First-principles data

Crystal & Theory & Atomic volume [Å³/atom] & measured \\
\hline
distorted infinite-layer CaFeO$_2$ & r²SCAN+U+rVV10 & 13 & CaFeO2 (P4/mmm): volume = 12.69 Å³/atom (diffraction) \\